{"compound": "silver phosphide Ag7P", "space_group": "Fm-3m", "method": "PET-MAD-S 1.6 (machine-learned potential)", "volume per atom [Å3/atom]": 17.1}
{"compound": "ditantalum silicide (Ta2Si)", "space_group": "I4/mcm", "system": "-1.2% uniaxial strain along [100]", "method": "PBEsol", "volume per atom [Å3/atom]": 15.8}
{"compound": "Hf2TaAl", "space_group": "P4/mmm", "method": "rev-vdW-DF2", "volume per atom [Å3/atom]": 19.1}
{"compound": "tungsten aluminum carbide W2AlC", "space_group": "P6_3/mmc", "system": "-1.5% biaxial strain in the (10-10) plane", "method": "mBEEF", "volume per atom [Å3/atom]": 12.7}
{"compound": "barium strontium titanium oxide BaSr2Ti3O9", "space_group": "P4/mmm", "method": "r2SCAN", "volume per atom [Å3/atom]": 12.2}
{"compound": "SnPb4S4Se", "space_group": "R3m", "method": "r2SCAN+rVV10", "volume per atom [Å3/atom]": 26.3}
{"compound": "rutile tin(IV) oxide", "system": "-3% uniaxial strain along [001]", "method": "MACE-MPA-0 (machine-learned potential)", "volume per atom [Å3/atom]": 12.4, "experiment": "unstrained SnO2 (P42/mnm): volume = 11.97 Å³/atom (diffraction)"}
{"compound": "intermetallic MgHg3RhNi", "space_group": "C2/m", "method": "PET-OMat-S (machine-learned potential)", "volume per atom [Å3/atom]": 20.7}
{"compound": "Mg4Cd2S5O", "space_group": "Cm", "method": "r2SCAN", "volume per atom [Å3/atom]": 21.4}
{"compound": "zinc metasilicate ilmenite", "method": "LDA", "volume per atom [Å3/atom]": 8.7, "experiment": "ZnSiO3 (C2/c): volume = 11.05 Å³/atom (diffraction)"}
{"compound": "Ga2In2PAs3", "space_group": "P3m1", "method": "PBEsol", "volume per atom [Å3/atom]": 24.7}
{"compound": "potassium silver bismuth chloride KAg2BiCl6", "space_group": "R-3", "method": "PBEsol+D3(BJ)", "volume per atom [Å3/atom]": 27.8}